Ti2VC in P63/mmc / PBEsol / cell volume per atom: 12.9 Å^3/atom
orthorhombic SbNbO4 in Cmc21, #36, +1.6% biaxial strain in the (001) plane / PET-MAD-S 1.6+D3(BJ) (machine-learned potential) / cell volume per atom: 13.9 Å^3/atom; vs observed: unstrained SbNbO4 (Pna21): volume = 13.47 Å³/atom (diffraction)
tetragonal GeS2 in I-42d, #122, -1.2% biaxial strain in the (110) plane / r²SCAN / cell volume per atom: 23.9 Å^3/atom; vs observed: unstrained GeS2 (I-42d): volume = 22.88 Å³/atom (diffraction)
tetragonal Ag2ZnGeTe4 in I-4, #82 / MACE-MPA-0 (machine-learned potential) (remark: without LO-TO splitting) / highest Γ-point phonon frequency: 182 cm-1
orthorhombic CaMgRh2C2 in Fmmm, #69 / LDA / density of states within about 0.4 eV of the Fermi energy: 0.393 states/eV per atom
monoclinic Na2YBiTe3Se in Pm, #6 / HSE06 / crystal density: 5.418 g cm⁻³ / mean nearest-neighbour distance: 3.022 angstrom / lattice constant a: 7.628 angstrom / lattice parameter b: 4.351 angstrom / c-axis length: 7.857 angstrom / lattice parameter β (conventional cell): 108.8 degrees
tetragonal CaBeSe2 in I-42d, #122 / PET-OMAD-S (machine-learned potential) / lowest ω_opt(Γ) (< 0 if imaginary): 57.66 cm-1
CsTlSe in P4/nmm / r²SCAN / conduction-band effective mass: 0.49 m₀
cubic ScRhNiIn in F-43m, #216 / mBEEF / cell volume per atom: 15.9 Å^3/atom
orthorhombic Cs3VO2S2 in Imm2, #44 / PBEsol / enthalpy of formation: -1.71 eV per atom
rhombohedral Hf2In2N in R-3m, #166, at 4 GPa / HSE12 / density of states within about 0.2 eV of the Fermi energy: 0.274 states/eV per atom
tetragonal Cs2CaCl4 in I4/mmm, #139 / PBEsol+D3 / enthalpy of formation: -2.59 eV per atom
trigonal TiSn3S5Se3 in P3m1, #156 / M11 / theoretical smallest valence-to-conduction band gap at the same k-point: 5.473 eV
orthorhombic RuNO2F6 in Cmmm, #65, at 3 GPa / HSE06+D3(BJ) / largest atomic spin magnetic moment: 1.871 Bohr magnetons
monoclinic AgPbAlTe3 in Cm, #8 / r²SCAN / enthalpy of formation: -0.37 eV per atom
CdLa2VO6 in R-3 / r²SCAN / enthalpy of formation: -2.93 eV per atom